Computed values

## Pb7S6Se (R-3)
DFT-r2SCAN results
atomic volume: 27.0 A^3/atom

## Al6MoO12 (R-3)
MACE-MPA-0+D3(BJ) (machine-learned potential) results
lowest Γ-point phonon frequency excluding acoustic modes (imaginary reported as negative): 203.0 cm⁻¹

## Ti3MnFe2 (P4/mmm)
PBEsol+SOC results
maximum magnitude of the site-projected orbital moment: 0.011 Bohr magnetons

## triple perovskite barium cobalt niobate
DFT-HSE06 results
magnetic moment per atom: 0.20 μB per atom
observed: saturation moment per atom 0.14 μB (powder, in a saturating field, 0.64 K, high-field VSM)

## Hg5SSeTe3 (R3m), +1.6% biaxial strain in the (0001) plane, other dimensions held
DFT-r2SCAN results
average nearest-neighbor distance ⟨dNN⟩: 2.740 Å
shortest Te–neighbor distance in the first coordination shell: 2.834 Å
d_max from Te to its first coordination shell: 2.863 Å

## MnGe4S5 (I4)
DFT-r2SCAN results
remark: not the ground state
heat of formation: -0.36 eV atom⁻¹

## C5H7N3O3 (P21/c), at 4 GPa
r2SCAN+D3(BJ) results
a-axis length: 3.577 Å
length of lattice vector c: 10.62 Å
volumetric mass density: 1.876 g cm⁻³
average nearest-neighbor distance ⟨dNN⟩: 1.175 Å
shortest H–neighbor distance in the first coordination shell: 1.079 Å
d_max from H to its first coordination shell: 1.086 Å

## trirutile-type MgBi2O6, +1% biaxial strain in the (001) plane
rMS-RPBEl results
reflectance R at λ = 589 nm: 20.92 %
index of refraction at 589 nm: 2.553
k at 589 nm: 0.539
index of refraction at 193 nm: 1.942
k at 193 nm: 0.595

## Pb3Ge5Se2Te6 (Cm)
DFT-PBEsol results
remark: doubtful: the gap is so narrow that the bands may be inverted
me*: 0.19 m₀

## TiFe4Ir (F-43m), +2.4% uniaxial strain along [001]
DFT-PBEsol results
computed bandgap: 0.00 eV

## Zr2TiS4Se2 (P3m1), +1% uniaxial strain along [11-20]
rev-vdW-DF2 results
remark: doubtful: the gap is so narrow that the bands may be crossed or inverted
computed smallest direct gap: 0.016 eV

## Ti3VAl2N2 (P-3m1), P-3m1 order with 17% unlike pairs
DFT-r2SCAN results
heat of formation: -1.20 eV atom⁻¹

## SrLaAgSe3 (C2/m)
PET-OMAD-S (machine-learned potential) results
bulk modulus K: 40 GPa

## Hf2CrMn (Fm-3m)
DFT-HSE06 results
remark: without LO-TO splitting
highest phonon wavenumber at q = 0 (without LO–TO splitting): 221 cm⁻¹

## Ge2MnTe4 (R-3m), +1.5% biaxial strain in the (0001) plane
r2SCAN+rVV10 results
magnetic moment per atom: 0.50 μB per atom

## CrPt (Pmma)
SevenNet-l3i5 (machine-learned potential) results
atomic volume: 13.8 A^3/atom

## MgFeO2 (P4/mmm)
RPA@r2SCAN results
heat of formation: -2.19 eV atom⁻¹

## MoNi7 (P-6m2), +1% biaxial strain in the (0001) plane
EAM (force field) results
atomic volume: 11.7 A^3/atom

## VNbCN (C2/m), at 12 GPa
PET-MAD-S 1.6 (machine-learned potential) results
atomic volume: 9.7 A^3/atom

## Sc5IrIn4 (P4/mmm), +1% biaxial strain in the (001) plane, other dimensions held
LAK results
density of electronic states g(E) within roughly 0.2 eV on either side of the Fermi level: 0.737 states/eV per atom

## MgIn2GeN4 (Pmm2)
DFT-PBEsol results
lowest Γ-point phonon frequency excluding acoustic modes (imaginary reported as negative): -346.3 cm⁻¹

## CaFeOTe (P21/m), +1% biaxial strain in the (001) plane
DFT-HSE06 results
magnetic moment per atom: 0.00 μB per atom

## ZnPb4S2Se3 (I-4m2)
MVS results
computed bandgap: 0.53 eV

## ordered CdS0.6Te0.4 (Imm2), +0.75% biaxial strain in the (010) plane
DFT-HSE06 results
a-axis length: 4.381 Å
lattice parameter b: 21.74 Å
length of lattice vector c: 6.153 Å
volumetric mass density: 5.177 g cm⁻³
average nearest-neighbor distance ⟨dNN⟩: 2.611 Å
shortest Cd–neighbor distance in the first coordination shell: 2.545 Å